DFT results

Formula	Symmetry	System	Theory	Remark	Theoretical bandgap [eV]	measured
PrNiB2	Amm2	on the lattice of PrNiC2	HSE06	-	0.0	-
Y2La2O	P4/mmm	-	HSE06	-	0.0	-
Ba₂MoZnN	P4/mmm	-	PBEsol	-	0.0	-
Hg₄Mg₂SeTe₅	Cm	-	HSE06	-	0.7	-
ordered Zn₀.₅Cd₀.₅Se	P3m1	1 + 1 superlattice	DD-RSH-CAM	-	2.2	Zn0.5Cd0.5Se (alloy, F-43m): band gap = 2.1 eV (experimental value quoted from Adachi's 2009 compilation)
CdO	F-43m	-	HSE06	-	1.0	CdO (rock-salt, Fm-3m): band gap = 0.8 eV (298 K, indirect)
TaWRu₄Ag₂	C2/m	on the lattice of TaWRu4Ir2	r2SCAN	-	0.0	-
NbMnRu₂	P4/mmm	-	HSE06	-	0.0	-
MgSiAsP	I212121	-	LDA	-	1.2	-
ordered Cd₀.₅Zn₀.₅Te	P4̄m2	-	r2SCAN	-	1.4	-
ScNb₂Mn₃	P4/mmm	at 8 GPa	HSE12s	-	0.0	-
ordered Hf₀.₅Zr₀.₅O₂	Pmn2₁	+1.5% uniaxial strain along [100]	DD-r2SCANH	-	5.3	-
MgCdSTe	Pmm2	-	LDA	-	0.9	-
O1-nickel(IV) oxide	P3̄m1	-	LDA	doubtful: it relaxed to a cell whose proportions differ from the given one's by over 8%	0.6	-
molybdenum diarsenide	P6₃/mmc	on the lattice of CrAs2	WC	-	0.0	unstrained MoAs2 (C2/m): band gap = 0 eV (a metal, no gap)
Au3In	I4/mmm	-	SOGGA	-	0.0	-
C₄O₆	P2₁/c	at 8 GPa	HSE06+D3(BJ)	-	5.2	-
GaAlBP3	Imm2	on the lattice of GaAlBAs3	HSE06	-	1.8	-
θ-Al2O3	C2/m	-1% uniaxial strain along [010]	HSE06	-	6.6	unstrained Al2O3 (θ, C2/m): band gap = 7.4 eV
SrPdO₃	C2/m	-	LDA	-	1.2	-
dicobalt nitride	Pnnm	+1.8% shear strain between [010] and [100]	HISS	doubtful: it relaxed to a cell whose proportions differ from the given one's by over 8%	0.0	-
TaZrC₂	R3m	-	HSE06	-	0.0	-
Y3Au2In	P4/mmm	-1% biaxial strain in the (100) plane	HSE06	-	0.0	-
NbW3	P42/mmc	-	HSE06	-	0.0	-